At the DFT (PBE) level, cubic AlF$_3$ (ISPIN = 1) shows a bulk modulus B of 121 GPa. In the lab, AlF3 (R-3c) shows a bulk modulus of 53.06 GPa (powder, 295 K, diamond-anvil X-ray diffraction). At the DFT (r2SCAN) level, CaMg$_2$Bi$_2$ in P-3m1 shows a bulk modulus B of 39 GPa. In experiments on it, the bulk modulus is 37 GPa (synchrotron XRD in a diamond anvil cell).